DFT results

Within r2SCAN meta-GGA, monoclinic Mg<sub>2</sub>CrN<sub>3</sub> (space group C2/c) is found to have a volume of 11.0 Å³/atom.
orthorhombic Y<sub>2</sub>Ni<sub>3</sub>RhB<sub>4</sub>C<sub>2</sub> (space group C222) was studied in DFT (PBEsol), where its density of states within about 0.4 eV of the Fermi level equals 0.286 states/eV per atom.
Within HSE06 hybrid DFT, monoclinic MgZn<sub>3</sub>Hg<sub>2</sub>S<sub>2</sub>Se<sub>4</sub> (space group Cm) is found to have a calculated band gap of 1.50 eV.
rhombohedral Eu<sub>2</sub>PBr (space group R-3m) (+1% uniaxial deformation along [11-20]) was studied in DFT (PBEsol), where its volume equals 26.6 Å³/atom. In the lab, unstrained Eu2PBr (R-3m) shows a volume of 30.39 Å³/atom (diffraction).